HfTeS, free-standing 2D crystal | DFT (PBE) | ionization potential: 5.06 eV
CdAs (Pbca, #61), (001) face, 8.2 Å thick film | HSE06@PBE | ionization potential: 4.93 eV
Bi₃SbS₂Te₄ (Cm, #8), free-standing 2D crystal, layer number N = 1 | r2SCAN+D3(BJ) (remark: doubtful) | ionization potential: 5.44 eV
PbCdSSe (R3m, #160), (11-20) face, 8.3 Å thick film | HSE06@PBE | ionization potential: 5.45 eV
CrTaO4 (I41md), (110) surface, 9.3 Å film | DFT (PBEsol) | ionization potential: 5.96 eV
Ge2Al2Se5 (P-3m1), sheet, 1 layer | DFT-LDA | ionization potential: 5.60 eV
B2 CsCl, (110) face, 17.3 Å thick film | revPBE | ionization potential: 5.31 eV; vs measured: CsCl (Pm-3m): ionisation energy 7.71 eV (photoelectric threshold)
ZnTe (F-43m, #216), (110) face, 10.7 Å thick film | DFT (PBEsol) | ionization potential: 5.15 eV; vs measured: ionisation energy 5.76 eV ((110) face)
TiO₂, thin (100)-oriented layer, ~14 Å thick | DFT (PBE) | ionization potential: 7.56 eV
LiPS₃ (C2/m, #12), (110) face, 16.9 Å thick film | DFT (PBE) | ionization potential: 6.43 eV
SrBi2O4, sheet | rSCAN | ionization potential: 5.02 eV
GeSb₂STe₃ (R3m, #160), free-standing 2D crystal, number of layers: 2 | rev-vdW-DF2 (remark: doubtful) | ionization potential: 4.88 eV